DFT results

formula & symmetry & case & functional & remark & result & expt. \\
\hline
Pu2O2ICl & P4mm & - & HSE06 & doubtful: it includes the strain energy of another functional's geometry & energy of mixing from PuOCl and PuOI in the P4/nmm structure 56.87 meV/atom & - \\
InTaO4 & Cmmm & (100) surface, 13.5 Å film & HSE06 & - & mean distance to the nearest neighbour 1.943 Å; distance between the film's outermost nuclei 13.39 Å; shortest distance between two atoms 1.805 Å & - \\
CsLiTiF₆ & No. 149 & - & PBEsol & - & volume 17.1 Å³ per atom & CsLiTiF6 (Pbcn): volume 15.73 Å³/atom (295 K, diffraction) \\
ZrTaAg & P4/nmm & - & HSE06 & - & calculated band gap 0.00 eV & - \\
CoSnF₆ & No. 148 & (101̄0) surface plane, film thickness 7.6 Å & HSE06 & - & calculated band gap 2.32 eV & - \\
Ba₂Mg₃In₄Al & No. 21 & - & LDA & - & density of states within about 0.4 eV of the Fermi level 0.467 states/eV per atom & - \\
Sc₂CoSnO₆ & No. 146 & neutral oxygen vacancy defect (site 2 of 2), 40 atoms per supercell & PBEsol+DMFT & - & largest lasting moment of a d shell in the paramagnet 2.884 μB; largest instantaneous moment of a d shell 2.912 μB & - \\
PdSnSe2 & - & (11-20) film, about 8 Å thick (on the ordered crystal's own axes) & mBEEF & - & density of states within about 0.2 eV of the Fermi level 0.612 states/eV per atom & - \\
NaLiCaMgBr6 & R3 & - & r2SCAN & - & hole mass (harmonic mean over directions) 1.047 m_e; energy of mixing from Li2CaMgBr6 and Na2CaMgBr6 in the R3 structure 6.478 meV/atom & - \\
Bi₂Te₂Se & No. 11 & - & MACE-MPA-0+D3(BJ) (machine-learned potential) & - & volume 32.3 Å³ per atom & - \\
CaAu₂AgZn₂ & No. 164 & mercury replacing zinc, site fraction 1/12 & r2SCAN+D3(BJ)-ATM & - & substitution energy 0.30 eV & - \\
VSn₃SSe₇ & No. 6 & isolated sheet, 1L & HSE06+D3(BJ) & - & net magnetic moment 0.08 μB per atom & - \\